First-principles data

Crystal & Symmetry & Case & Method & Mean atomic volume [Å³ per atom] & experiment \\
\hline
W2NbCrN4 & P3m1 & +1% biaxial strain in the (0001) plane & r²SCAN & 10.0 & - \\
InSe₂Tl & #140 & - & PET-OMat-S (machine-learned potential) & 29.8 & volume = 27.77 Å³/atom (diffraction) \\
AsGe₂Sn & #25 & at 4 GPa & PBEsol & 19.8 & - \\
Na2TaNbO6 & C2 & - & PBEsol & 13.5 & - \\
B₃N₂Sb & #187 & - & rev-vdW-DF2 & 12.5 & - \\
Al₂Ga & #164 & - & r²SCAN & 16.4 & - \\
B₂CoFe & #31 & - & PBE & 7.9 & - \\
ordered Cd₀.₅Zn₀.₅SnSb₂ & #5 & - & PBE & 34.4 & - \\